First-principles data

| Compound | Symmetry | System | Theory | Average volume per atom [A^3/atom] | measured |
|---|---|---|---|---|---|
| hexagonal germanium dioxide | - | - | PBE+D3(BJ) | 13.7 | volume 13.53 Å³/atom (diffraction) |
| ordered CuIn<sub>0.5</sub>Al<sub>0.5</sub>S<sub>2</sub> | I-4 | -1% (001) biaxial strain | PBE+D3(BJ) | 19.6 | - |
| ordered NiAs<sub>0.5</sub>Sb<sub>0.5</sub> | Cm | - | PET-OMat-S (machine-learned potential) | 16.0 | - |
| NiAs-type TiTe | P63/mmc | - | PBEsol | 20.4 | volume 20.34 Å³/atom (diffraction) |